Calculated properties

Cs7Cu2Cl11 [Pmm2]; r2SCAN+rVV10; mass per unit volume: 3.92 g/cc; energy relative to the most stable decomposition products: 59 meV atom⁻¹; cohesive energy Ec: 3.26 eV/atom
rhodium cobalt antimonide (Rh₂CoSb) [I4/mmm, no. 139]; r2SCAN+rVV10; ΔEf: -0.3 eV/atom
calcium cobalt osmium oxide (Ca₂CoOsO₆) [P2₁/c, no. 14]; r2SCAN+U; ΔEf: -2.2 eV/atom
rubidium gallium hydride (Rb₂GaH₃) [P-3m1, no. 164]; HSEsol; calculated smallest valence-to-conduction band separation at the same k-point: 1.46 eV; mass per unit volume: 3.03 g/cc; energy relative to the most stable decomposition products: 52 meV atom⁻¹
Cs-Sr-Mg-Bi compound Cs₂SrMgBi₂ [P2₁/m, no. 11]; r2SCAN+rVV10; magnetization M: 0.0 Bohr magnetons per atom
vanadium oxide (VO₂) [P2₁/c, no. 14]; r2SCAN+U fit to orders, Monte Carlo; Curie temperature from energy mapping: 138 K
hafnium iron hydride (Hf₃Fe₂H₈) [Cmmm, no. 65]; r2SCAN; calculated Eg: 0.0 eV
ordered Zr₀.₅Ti₀.₅Se₂ [P2/m, no. 10]; r2SCAN+D3; volume per atom: 24 Å³/atom; vs lab value: volume 23.13 Å³/atom (diffraction)